Computed values

formula	symmetry	method	result	measured
MgAg$_{2}$SiO$_{4}$	I-4	HSE	highest vibration at Γ, without the longitudinal shift, in HSE06 892 cm⁻¹; strength of the strongest infrared line in HSE06 1642 km/mol per formula unit; strength per volume of all the infrared lines in HSE06 42.14 km/mol per Å³; share of the strongest infrared line in the strength of all, in HSE06 37 %; frequency of the strongest infrared line in HSE06 892 cm⁻¹	-
NaNbO3	R3c	HSE	highest vibration at Γ, without the longitudinal shift, in HSE06 942 cm⁻¹; strength of the strongest infrared line in HSE06 2662 km/mol per formula unit; strength per volume of all the infrared lines in HSE06 139.53 km/mol per Å³; share of the strongest infrared line in the strength of all, in HSE06 32 %; frequency of the strongest infrared line in HSE06 559 cm⁻¹	-
Te$_{2}$O$_{5}$	P2$_{1}$	HSE	highest vibration at Γ, without the longitudinal shift, in HSE06 853 cm⁻¹; strength of the strongest infrared line in HSE06 1184 km/mol per formula unit; strength per volume of all the infrared lines in HSE06 68.38 km/mol per Å³; share of the strongest infrared line in the strength of all, in HSE06 17 %; frequency of the strongest infrared line in HSE06 682 cm⁻¹	-
γ-Cu$_{3}$SbS$_{3}$	-	HSE	highest vibration at Γ, without the longitudinal shift, in HSE06 360 cm⁻¹; scattering efficiency of the strongest Raman line between 150 and 450 cm⁻¹ in HSE06 3135.6 10⁻⁹ per cm and steradian; scattering efficiency of all the Raman lines between 150 and 450 cm⁻¹, longitudinal ones aside, in HSE06 6325.7 10⁻⁹ per cm and steradian; share of the strongest Raman line between 150 and 450 cm⁻¹ in the spectrum's area, in HSE06 38 %; strongest Raman line between 150 and 450 cm⁻¹ in HSE06 339 cm⁻¹	-
Cu3TiO4	P2/m	HSE	highest vibration at Γ, without the longitudinal shift, in HSE06 802 cm⁻¹; scattering efficiency of the strongest Raman line above 50 cm⁻¹ in HSE06 404.7 10⁻⁹ per cm and steradian; scattering efficiency of all the Raman lines above 50 cm⁻¹, longitudinal ones aside, in HSE06 1251.6 10⁻⁹ per cm and steradian; share of the strongest Raman line in the spectrum's area, in HSE06 32 %	-
cubic NiO	-	HSE	highest vibration at Γ, without the longitudinal shift, in HSE06 382 cm⁻¹; scattering efficiency of the strongest Raman line above 50 cm⁻¹ in HSE06 0.0 10⁻⁹ per cm and steradian; scattering efficiency of all the Raman lines above 50 cm⁻¹, longitudinal ones aside, in HSE06 0.0 10⁻⁹ per cm and steradian	highest zone-centre phonon = 399 cm⁻¹ (at room temperature, by infrared reflectivity, on a single crystal)
Ga$_{2}$InN$_{3}$	Cmc2$_{1}$	HSE	highest vibration at Γ, without the longitudinal shift, in HSE06 680 cm⁻¹; strength of the strongest infrared line in HSE06 1709 km/mol per formula unit; strength per volume of all the infrared lines in HSE06 75.20 km/mol per Å³; share of the strongest infrared line in the strength of all, in HSE06 30 %	-
Ca6RuO8	Fm-3m	HSE	highest vibration at Γ, without the longitudinal shift, in HSE06 577 cm⁻¹; strength of the strongest infrared line in HSE06 4013 km/mol per formula unit; strength per volume of all the infrared lines in HSE06 48.07 km/mol per Å³; share of the strongest infrared line in the strength of all, in HSE06 40 %; frequency of the strongest infrared line in HSE06 341 cm⁻¹	-
ScAgSe$_{2}$	P-3m1	HSE	highest vibration at Γ, without the longitudinal shift, in HSE06 276 cm⁻¹; scattering efficiency of the strongest Raman line above 50 cm⁻¹ in HSE06 1673.1 10⁻⁹ per cm and steradian; scattering efficiency of all the Raman lines above 50 cm⁻¹, longitudinal ones aside, in HSE06 2694.1 10⁻⁹ per cm and steradian; share of the strongest Raman line in the spectrum's area, in HSE06 62 %; frequency of the strongest Raman line in HSE06 177 cm⁻¹	-
PbAgI$_{3}$	Cmc2$_{1}$	HSE06+D3	highest vibration at Γ, without the longitudinal shift, in HSE06 130 cm⁻¹; scattering efficiency of the strongest Raman line above 50 cm⁻¹ in HSE06 689.9 10⁻⁹ per cm and steradian; share of the strongest Raman line in the spectrum's area, in HSE06 18 %; scattering efficiency of all the Raman lines above 50 cm⁻¹, longitudinal ones aside, in HSE06 3802.0 10⁻⁹ per cm and steradian	-
monoclinic CuO	-	HSE	highest vibration at Γ, without the longitudinal shift, in HSE06 680 cm⁻¹; strength of the strongest infrared line in HSE06 364 km/mol per formula unit; strength per volume of all the infrared lines in HSE06 38.99 km/mol per Å³; share of the strongest infrared line in the strength of all, in HSE06 43 %; frequency of the strongest infrared line in HSE06 541 cm⁻¹	highest zone-centre phonon = 633.5 cm⁻¹ (monoclinic tenorite, powder, in situ Raman)
BeCsF$_{3}$	Pnma	HSE06+D3	highest vibration at Γ, without the longitudinal shift, in HSE06 934 cm⁻¹; share of the strongest infrared line in the strength of all, in HSE06 31 %; strength of the strongest infrared line in HSE06 507 km/mol per formula unit; strength per volume of all the infrared lines in HSE06 18.19 km/mol per Å³	-
Ga$_{2}$InAg$_{3}$Se$_{6}$	I-4	HSE	highest vibration at Γ, without the longitudinal shift, in HSE06 255 cm⁻¹	-
Mn$_{3}$Cd$_{2}$O$_{8}$	C2/m	HSE	highest vibration at Γ, without the longitudinal shift, in HSE06 714 cm⁻¹; strength of the strongest infrared line in HSE06 2400 km/mol per formula unit; strength per volume of all the infrared lines in HSE06 82.82 km/mol per Å³; share of the strongest infrared line in the strength of all, in HSE06 20 %; frequency of the strongest infrared line in HSE06 418 cm⁻¹	-
Al$_{2}$Na$_{2}$Te$_{3}$S	C2	HSE	highest vibration at Γ, without the longitudinal shift, in HSE06 417 cm⁻¹; strength of the strongest infrared line in HSE06 720 km/mol per formula unit; strength per volume of all the infrared lines in HSE06 10.34 km/mol per Å³; share of the strongest infrared line in the strength of all, in HSE06 28 %; frequency of the strongest infrared line in HSE06 417 cm⁻¹	-
AlGaSb$_{2}$	R3m	HSE	highest vibration at Γ, without the longitudinal shift, in HSE06 324 cm⁻¹; strength of the strongest infrared line in HSE06 291 km/mol per formula unit; strength per volume of all the infrared lines in HSE06 5.74 km/mol per Å³; share of the strongest infrared line in the strength of all, in HSE06 43 %; frequency of the strongest infrared line in HSE06 320 cm⁻¹	-